We ran GGA-PBE on rhombohedral SnGe4 [R3m, No. 160] (+1.2% (010) biaxial strain) and found that its atomic volume is 27 Å³/atom.

We ran GGA-PBE on orthorhombic NiPtGe2 [Pmc21, No. 26] (-2% uniaxial strain parallel to [001]) and found that its atomic volume is 15 Å³/atom.

When tetragonal Sn2CaSrO6 [I-42m, No. 121] is calculated with MACE-MPA-0 (machine-learned potential), the atomic volume is 13 Å³/atom.

When t-Se is calculated with rev-vdW-DF2, the atomic volume is 25 Å³/atom. As measured, it has a volume of 27.10 Å³/atom (diffraction).

When ZrO2 [P42/nmc] (-1.5% biaxial strain in the (001) plane) is calculated with PET-MAD-S 1.6 (machine-learned potential), the atomic volume is 11 Å³/atom. Experimentally, unstrained ZrO2 (P42/nmc) has a volume of 11.16 Å³/atom (diffraction).

When orthorhombic PbLi [Amm2, No. 38] is calculated with PBE+D3(BJ), the atomic volume is 23 Å³/atom. Experimentally, PbLi (R-3m) has a volume of 22.21 Å³/atom (diffraction).

When CuAu-ordered GaAlAs2 [P-4m2] (-1% uniaxial strain along [001]) is calculated with PBE+D3(BJ), the atomic volume is 23 Å³/atom.

We ran GGA-PBEsol on tetragonal AlGaCu2Se4 [I-4, No. 82] and found that its atomic volume is 21 Å³/atom.

When tetragonal WGeSi [I4mm, No. 107] (-0.75% (001) biaxial strain) is calculated with GGA-PBEsol, the atomic volume is 14 Å³/atom.

When NaLaHfTiO6 [F-43m] is calculated with GGA-PBE, the atomic volume is 13 Å³/atom.

We ran GFN1-xTB (tight binding) on TiO2(B) [C2/m, No. 12] (+3% (001) biaxial strain) and found that its atomic volume is 11 Å³/atom. When unstrained TiO2 (P42/mnm) is measured, the volume is 10.41 Å³/atom (diffraction).

When monoclinic Co2LiO3 [C2/c, No. 15] is calculated with GGA-PBEsol, the atomic volume is 8 Å³/atom.

When trigonal Pb5Ge11 [P3m1, No. 156] is calculated with PET-OMat-S (machine-learned potential), the atomic volume is 30 Å³/atom.

We ran PBE+D3 on rhombohedral GaAlO3 [R3c, No. 161] (-1% (11-20) biaxial strain) and found that its atomic volume is 9 Å³/atom.

When A15 Mo3Si (-2% (110) biaxial strain) is calculated with CHGNet 0.3.0 (machine-learned potential), the atomic volume is 15 Å³/atom. Experimentally, unstrained Mo3Si (Pm-3n) has a volume of 14.58 Å³/atom (diffraction).

We ran vdW-DF on rhombohedral In3Sc4N7 [R-3m, No. 166] (R-3m atomic arrangement with 29% mixed pairs) and found that its atomic volume is 13 Å³/atom.

We ran rigid-ion Morse (force field) on orthorhombic Zr4GeO10 [Immm, No. 71] and found that its atomic volume is 11 Å³/atom.

When wurtzite InAs is calculated with PBE+D3, the atomic volume is 29 Å³/atom. Measurements on InAs (F-43m) find a volume of 27.79 Å³/atom (diffraction).

We ran r2SCAN meta-GGA on trigonal AlGa2P3 [P3m1, No. 156] and found that its atomic volume is 20 Å³/atom.

We ran DFT-LDA on zincblende ZnS [F-43m, No. 216] (-1% (001) biaxial strain) and found that its atomic volume is 19 Å³/atom. In the lab, unstrained ZnS (F-43m) shows a volume of 20.51 Å³/atom (diffraction).

We ran EAM (force field) on orthorhombic Ni4PtCoFe2 [Pmm2, No. 25] (+1.5% uniaxial strain parallel to [010]) and found that its atomic volume is 11 Å³/atom.

When tetragonal Si5C3Ge2 [I-4m2, No. 119] (-1.6% (001) biaxial strain) is calculated with SevenNet-l3i5 (machine-learned potential) (remark: doubtful: it relaxed to a cell whose proportions differ from the given one's by over 8%), the atomic volume is 14 Å³/atom.

We ran PET-OMat-S (machine-learned potential) on orthorhombic ZnMgBa4As4 [I222, No. 23] and found that its atomic volume is 32 Å³/atom.

When orthorhombic MoW3S8 [Pmm2, No. 25] (-3.6% (010) biaxial strain) is calculated with CHGNet 0.3.0+D3(BJ) (machine-learned potential), the atomic volume is 17 Å³/atom.

When α-Ti [P63/mmc, No. 194] (-0.8% (0001) biaxial strain) is calculated with GGA-PBE, the atomic volume is 17 Å³/atom. Experiment gives unstrained Ti (P63/mmc) a volume of 17.64 Å³/atom (diffraction).

When trigonal W3Ti2HfN6 [P3m1, No. 156] (-1% (0001) biaxial strain) is calculated with GGA-PBEsol, the atomic volume is 10 Å³/atom.

When monoclinic SnHg4GeSe8 [C2, No. 5] (+3.6% uniaxial strain parallel to [010]) is calculated with r2SCAN meta-GGA, the atomic volume is 29 Å³/atom.

When orthorhombic TiZrSr2O6 [Amm2, No. 38] (under 6 GPa pressure) is calculated with rigid-ion Morse (force field) (remark: doubtful), the atomic volume is 13 Å³/atom.

When trigonal Ga3Al3N4As2 [P3m1, No. 156] is calculated with GGA-PBEsol, the atomic volume is 14 Å³/atom.

When Cr3Fe3Ni2C2 [P-4m2] is calculated with PET-OMat-S (machine-learned potential), the atomic volume is 11 Å³/atom.

When tetragonal Pt2CeSi2 [P4/nmm, No. 129] is calculated with PET-OMat-S (machine-learned potential), the atomic volume is 18 Å³/atom.

We ran PBE+U on orthorhombic Ag2Mn2F7 [Imma, No. 74] and found that its atomic volume is 15 Å³/atom.